With DFT-PBEsol, we obtain for Ga5InP5Sb [No. 156] (under biaxial strain of +2.4% in the (0001) plane) (remark: without LO-TO splitting) a top optical phonon of 361 cm-1.

Calculations on PtCo3Ca2 [No. 166] with hybrid DFT (HSE06) yield a volume of 18.3 Å³/atom.

With DFT (r2SCAN), we obtain for In3Ni2 [Immm] a volume of 18.1 Å³/atom. In experiments on In3Ni2 (P-3m1), the volume is 17.65 Å³/atom (diffraction).

With r2SCANh, we obtain for thortveitite-type In2Si2O7 (uniaxial strain ∥ [010]: -2.4%, transverse dimensions constant) (remark: doubtful: the step to a band edge, which was taken from another method's bands, may not hold here) a computed band gap of 4.70 eV.

Calculations on ScZn2LiSe4 [No. 121] (pressurized to 0.5 GPa) with SG4 yield a mean electronic relative permittivity of 6.403, a long-wavelength refractive index (mean over directions) of 2.530 and a birefringence (extraordinary less ordinary index) of 0.071.

With DFT (r2SCAN), we obtain for LaInNa2IBr5 [No. 1] a static permittivity of 9.9.

Calculations on SrPbCdO2ICl [Cm] with MACE-MPA-0 (machine-learned potential) yield an energy of formation of -1.69 eV/atom.

With DFT (r2SCAN), we obtain for rutile SnO2 [No. 136] (under biaxial strain of +0.75% in the (100) plane) a volume of 12.2 Å³/atom. Experimentally, unstrained SnO2 (P42/mnm) has a volume of 11.91 Å³/atom (diffraction).

Calculations on Hf2Cl4IBr3 [No. 1] with r2SCAN+D3(BJ) yield a highest zone-centre vibration of the computed cell of 298.9 cm⁻¹ and an energy of mixing from HfCl2Br2 and HfCl2I2 in the P2/c structure of 2.064 meV/atom.

Calculations on BaCaSnF8 [Cm] with r2SCAN+D3(BJ)-ATM yield a static permittivity of 7.4.

Calculations on PdRb2SeS [No. 12] with MACE-MPA-0 (machine-learned potential) yield a volume of 29.0 Å³/atom.

With PBEsol+DMFT, we obtain for TiSi2S6 [No. 162] a largest lasting moment of a d shell in the paramagnet of 0.027 μB, a largest instantaneous moment of a d shell of 1.403 μB and a mass enhancement of the quasiparticles of 1.086.